Computed values

DFT-HSE06 run on K3ErSi3O8(OH)2 (space group Pnma) (remark: 4f levels left out) finished: theoretical Eg (direct) = 6.54 eV
DFT-HSE06 run on Tl2Sc2UTe6 (space group C2/m) finished: theoretical Eg (direct) = 1.30 eV
DFT-HSE06 run on La3GaOS5 (space group Pnma) finished: theoretical Eg (direct) = 2.01 eV, theoretical SOC-corrected band gap = 2.01 eV [experiment: band gap 2.3 eV (diffuse reflectance)]
DFT-HSE06 run on LaCuO3 (space group Pnma) finished: theoretical Eg (direct) = 2.21 eV
DFT-HSE06 run on Hg2Ni2SF6 (space group Fd-3m) finished: theoretical Eg (direct) = 3.16 eV, theoretical SOC-corrected band gap = 3.13 eV
DFT-HSE06 run on Na2CeUTe4 (space group P2/m) finished: theoretical Eg (direct) = 1.33 eV
DFT-HSE06 run on RbCl5 (space group Cm) finished: theoretical Eg (direct) = 3.64 eV, theoretical SOC-corrected band gap = 3.60 eV
DFT-HSE06 run on Na2ZrSb2Se6 (space group C2/m) finished: theoretical Eg (direct) = 1.72 eV, theoretical SOC-corrected band gap = 1.54 eV, theoretical Eg^dir (with SOC) = 1.66 eV
DFT-HSE06 run on Li4GaF7 (space group F-43m) finished: theoretical Eg (direct) = 8.75 eV, theoretical SOC-corrected band gap = 8.75 eV
DFT-HSE06 run on KNaSnF6 (space group P312) finished: theoretical Eg (direct) = 8.02 eV, theoretical SOC-corrected band gap = 7.95 eV, theoretical Eg^dir (with SOC) = 8.02 eV
r²SCAN+rVV10 run on C2H6CuISe (space group P21/c) finished: theoretical Eg (direct) = 2.89 eV, theoretical SOC-corrected band gap = 2.71 eV
DFT-HSE06 run on TiOF2 (titanium oxyfluoride) (space group C2221) finished: theoretical Eg (direct) = 5.07 eV, theoretical SOC-corrected band gap = 5.03 eV [experiment: TiOF2 (cubic, Pm-3m): band gap 2.97 eV (powder, UV-Vis diffuse reflectance)]
DFT-HSE06 run on Cs3PbU3Se8 (space group R-3m) finished: theoretical Eg (direct) = 0.86 eV
GW (G₀W₀@r²SCAN) run on Ga2Te2Se (space group Cc) finished: theoretical Eg (direct) = 2.24 eV, Z factor at the valence band edge = 0.76, quasi-particle pole strength at the conduction band bottom = 0.78, theoretical SOC-corrected band gap = 2.06 eV, theoretical Eg^dir (with SOC) = 2.06 eV [experiment: Ga2Te2Se (defect zincblende with ordered vacancy planes, F-43m): band gap 1.22 eV (optical transmission and reflectance); Ga2Te2Se (defect zincblende, vacancies without long-range order, F-43m): band gap 1.27 eV (optical transmission and reflectance)]
r²SCAN+U+rVV10 run on Mo2NCl7 (space group P-1) finished: theoretical Eg (direct) = 1.11 eV
r²SCAN+U+rVV10 run on CuOsCl6 (space group C2/m) finished: theoretical Eg (direct) = 0.24 eV, theoretical SOC-corrected band gap = 0.27 eV